First-principles data

When AgSe (No. 12) is calculated with GGA-PBEsol, the density of states within about 0.4 eV of the Fermi level is 0.429 states/eV per atom.
When Sn4PbGeSi2 (No. 8) (biaxially strained by +3% in the (001) plane) is calculated with r²SCAN, the density of states within about 0.2 eV of the Fermi level is 0.114 states/eV per atom, the energy relative to the unstrained cell is 14.37 meV/atom and the mean in-plane stress, positive in tension is 2.445 GPa.
When TiCo2ZnGe2 (No. 164) (in the unit cell of ScCo2ZnGe2) is calculated with GGA-PBEsol, the density of states within about 0.2 eV of the Fermi level is 0.801 states/eV per atom, the Drude plasma energy (mean over directions) is 3.159 eV, the Drude plasma energy (in the basal plane) is 3.050 eV, the Drude plasma energy (along c) is 3.367 eV, the resistivity times mean free path, ρλ (mean over directions) is 13.74 10⁻¹⁶ Ω m² and the resistivity times mean free path, ρλ (in the basal plane) is 14.70 10⁻¹⁶ Ω m².
When Cu2InGaSe3S (Cm) is calculated with r²SCAN, the formation energy is -0.59 eV per atom.
When Ba4S3O (C2/m) (on the lattice of Ra4S3O) is calculated with DD-PBE0, the calculated band gap is 3.54 eV.
When Ta2WSiC4 (No. 156) (biaxially strained by +0.8% in the (0001) plane) is calculated with r²SCAN, the calculated band gap is 0.00 eV.
When ScHfZnGa (P4mm) is calculated with r²SCAN, the resistivity times mean free path, ρλ (along c) is 39.42 10⁻¹⁶ Ω m².
In experiments on unstrained InVO4 (Cmcm), the volume is 13.53 Å³/atom (diffraction). We ran LDA on InVO4 (Cmcm) (+1.5% biaxial strain in the (100) plane) and found that its volume is 13.5 Å³ per atom.
As measured, InN (F-43m) has a highest zone-centre phonon of 457 cm⁻¹ (film, Raman scattering). We ran GGA-PBEsol on rock salt indium(III) nitride (No. 225) (biaxially strained by -2.4% in the (110) plane) (remark: without LO-TO splitting) and found that its highest zone-center phonon frequency is 358 cm⁻¹.
We ran GGA-PBEsol on KBa2BiO5 (No. 71) (biaxially strained by -3% in the (010) plane) and found that its energy relative to the unstrained cell is 18.62 meV/atom and its mean in-plane stress, positive in tension is -5.507 GPa.
When HfNiP (No. 187) is calculated with LDA (VWN), the calculated band gap is 0.00 eV.
When FeNbO4 (F222) is calculated with PBEsol+DMFT, the largest lasting moment of a d shell in the paramagnet is 4.688 μB and the largest instantaneous moment of a d shell is 4.718 μB.